Calculated properties

Within r²SCAN, a (001)-oriented surface of MnAu₂ [I4/mmm] (film 4.3 angstroms in thickness) is found to have a work function of 4.65 eV.

Within LDA, a (010)-oriented surface of Ta₂O₅ [Pmmn] (film 13.0 angstroms in thickness) (remark: doubtful: it includes the strain energy of another functional's geometry) is found to have a surface energy of 1.02 J/m².

Within LDA, a neutral O monovacancy (V(O)) (site 4 of 4) in MgZn₃O₄ [P3m1] (32-atom host supercell) is found to have a mean outward shift of the defect site's first shell of neighbours of -0.188 Å and a largest shift of a host atom of 0.300 Å.

Within optB88-vdW, the (11-20) surface of Sc3InN4 [R-3m] (8.1 Å film) is found to have an ionization energy of 4.05 eV.

Within PBEsol, the (001) surface of anatase-type ZrO2 [I41/amd] (5.3 Å film) is found to have an ionization energy of 5.94 eV.

A neutral F vacancy (next to 3 Ca and 1 Cd) in CaCdF4 [R-3m] (24-atom cell) was studied in PBEsol, where its mean outward shift of the defect site's first shell of neighbours equals 0.085 Å and its largest shift of a host atom equals 0.263 Å.

Within PBE+D3(BJ), Sn on the Mo site (Sn(Mo)) (site 1 of 2) in MoSSe [P-1] (1 out of 8) is found to have a lattice constant a of 3.284 Å, a lattice constant b of 5.682 Å, a lattice constant c of 12.74 Å, a mean distance from the doped site to its 6 nearest neighbours of 2.600 Å and a change in volume per atom of 3.585 %.

L10 MnGa (with +1.5% equibiaxial strain applied parallel to (001)) was studied in PW91, where its density of states within about 0.4 eV of the Fermi level equals 0.528 states/eV per atom, its spin polarisation near the Fermi level equals -34.39 % and its largest spin moment on one atom equals 2.438 μB.

A (100)-oriented surface of Al₂PAs [P-4m2] (film 9.9 angstroms in thickness) was studied in HSE06, where its ionization energy equals 5.94 eV.

Within PBEsol, Ni on the Cr site (Ni(Cr)) in LiCrS₂ [C2/m] (1 out of 8) (remark: doubtful: the moment doesn't fit the electron count, so bands are partly filled on this k-mesh) is found to have a net spin moment of the cell of 2.442 μB and a largest spin moment on one atom of 2.658 μB.

Within r²SCAN, a neutral P monovacancy (V(P)) (site 2 of 4) in GaAl₅P₄Sb₂ [P1] (24-atom host supercell) is found to have a net spin moment of the cell of 0.977 μB and a largest spin moment on one atom of 0.085 μB.

Within PBE0@PBE, the (11-20) surface of MgZnO2 [P3m1] (9.8 Å film) is found to have a computed smallest direct gap of 4.627 eV. When MgZnO2 (alloy, P63mc) is measured, the band gap is 4.5 eV (film).

A neutral Se vacancy (site 3 of 4) in Hg4TiGeSe8 [C2] (28-atom cell) was studied in r²SCAN, where its mean outward shift of the defect site's first shell of neighbours equals -0.672 Å and its largest shift of a host atom equals 1.200 Å.

A (110)-oriented surface of CdTe (film 6.9 angstroms in thickness) was studied in HSE06@PBE, where its computed smallest direct gap equals 2.239 eV. Measurements on bulk CdTe (F-43m) find a band gap of 1.45 eV (298 K).

A neutral Cu interstitial defect (Cuᵢ) in LiNbF₆ [R-3] (biaxially strained by -2% in the (0001) plane ({111} in cubic notation), cell of 32 atoms) was studied in PBEsol, where its largest shift of a host atom equals 0.344 Å.

2H-SiGe was studied in PBEsol, where its formation energy equals 0.04 eV per atom.